DFT results

delafossite ScCuO2 [R-3m], substitutional In impurity at the Sc site (InSc), 25% In by GGA-PBEsol => calculated widest gap near the Fermi level 1.825 eV, calculated gap between filled and empty levels 1.825 eV [lab value: undoped ScCuO2 (3-layer polytype, R-3m): optical gap 3.88 eV (powder, UV-vis absorption spectra)]
Mg2Pb5Se7 [P-1], neutral Se vacancy defect (VSe) (site 4 of 4), 28-atom cell, from the pure elements by GGA-PBEsol => defect formation energy 2.46 eV
(10-10) YAuSi surface [P-62m], 12.0 Å film by HSE12 => calculated band gap 0.00 eV
(110) Ta3Cr surface [P4/mmm], 4.5 Å film by GGA-PBEsol => surface energy 2.75 J/m²
PuOsB4 [Cmmm] by r²SCAN (remark: not the ground state) => net moment 0.78 μB per atom
Ba2BiNbO6 [C2/m], (010) surface, 12.0 Å film by mBEEF (remark: doubtful: it includes the strain energy of another functional's geometry) => surface energy 0.42 J/m²
(110) NbAu4Ag surface [P4/mmm], 6.1 Å film by r²SCAN => calculated band gap 0.00 eV
Y3IrPtAgIn3 [P3], substitutional Fe impurity at the Pt site (FePt), 1 in 6 by GGA-PBEsol => lattice constant a 7.640 Å, lattice constant c 3.787 Å, mean distance from the doped site to its 9 nearest neighbours 2.947 Å, change in volume per atom -0.106 %